| Formula | Space group | Functional | Average volume per atom [Å^3/atom] | observed |
|---|---|---|---|---|
| monoclinic Bi4 Ni2 Pt2 Ti3 | C2 | DFT (PBEsol) | 20.8 | - |
| orthorhombic Nb3 W13 | Amm2 | r2SCAN meta-GGA | 16.3 | - |
| orthorhombic Br3 In1 Mg1 | Pnma | r2SCAN meta-GGA | 29.3 | volume 28.69 Å³/atom (diffraction) |
| arsenopyrite-type RhP2 | P2_1/c | DFT-LDA | 14.6 | - |
| monoclinic Al8 Co2 Pt1 Rh4 Ru1 | P2/m | PET-OMat-S (machine-learned potential) | 13.2 | - |
| InGaP2 | R-3m | HSE06 hybrid DFT | 23.2 | - |
| orthorhombic Ni1 Sc6 Zn5 | Cmmm | PET-OMat-S (machine-learned potential) | 18.3 | - |
| orthorhombic Al1 As2 Hf4 Zr2 | Amm2 | MS-B86bl | 19.7 | - |
| tetragonal Ga1 O2 S1 Sb1 | P4mm | HSE06 hybrid DFT | 15.4 | - |
| orthorhombic C2N2H5Cl | Cmc2_1 | HSE06+D3 | 11.2 | - |
| orthorhombic Bi1 In2 S4 | Imma | r2SCAN meta-GGA | 26.0 | - |
| monoclinic As3 Ga2 In2 Sb1 | Cm | r2SCAN meta-GGA | 27.2 | - |
| Ta4TiWMo10 | Cmmm | TM | 16.1 | - |
| rock-salt SnSe | Fm-3m | r2SCAN meta-GGA | 27.2 | volume 27.27 Å³/atom (diffraction) |
| Nb3Al2C | P4132 | MACE-MPA-0 (machine-learned potential) | 15.1 | - |
| monoclinic Mg3 S2 Se1 | Cc | r2SCAN meta-GGA | 23.8 | - |
| tetragonal Co2 Si2 Zr1 | I4/mmm | MS-B86bl | 13.3 | - |
| monoclinic Bi2 Cl1 S4 Sc1 | C2/m | DFT (PBEsol) | 22.3 | - |
| In2MnMoO6 | R3 | DFT (PBEsol) | 11.9 | - |
| tetragonal As4 Be2 Si1 Sn1 | I-4 | PET-MAD-S 1.6 (machine-learned potential) | 20.6 | - |
| tetragonal Cu1 In1 Se2 | I-42m | HSE06 hybrid DFT | 27.4 | Cu1 In1 Se2 (I-42d): volume 24.30 Å³/atom (293 K, diffraction) |
| K5PtAgO2 | P4/mmm | SevenNet-0 (machine-learned potential) | 29.9 | - |
| Sm2Fe2O3Se2 | I4/mmm | CHGNet 0.3.0 (machine-learned potential) | 17.4 | - |
| tetragonal Ni2 Ta1 V5 | P-4m2 | SOGGA | 12.9 | - |
| monoclinic Ga1 La2 Pd4 Pt2 | C2/m | r2SCAN meta-GGA | 19.1 | - |
| Pb2SnMgTeS3 | P-1 | r2SCAN meta-GGA | 26.2 | - |
| orthorhombic Cd2 S2 Te1 Zn1 | Imm2 | r2SCAN+D4 | 26.0 | - |
| tetragonal Nb1 Pd12 Sb2 Zr1 | I4/mmm | HSEsol | 15.4 | - |
| tetragonal Ca1 N1 O2 Ta1 | I4/mcm | r2SCAN+D3(BJ) | 12.0 | - |
| orthorhombic Al1 Co1 Ga1 Hf1 Ir2 Ti2 | I2_12_12_1 | r2SCAN meta-GGA | 14.8 | - |
| SrMgZn2Ge2 | P-3m1 | DFT (PBEsol) | 20.2 | - |
| monoclinic Fe2 Y5 | C2/c | DFT (PBEsol) | 23.6 | - |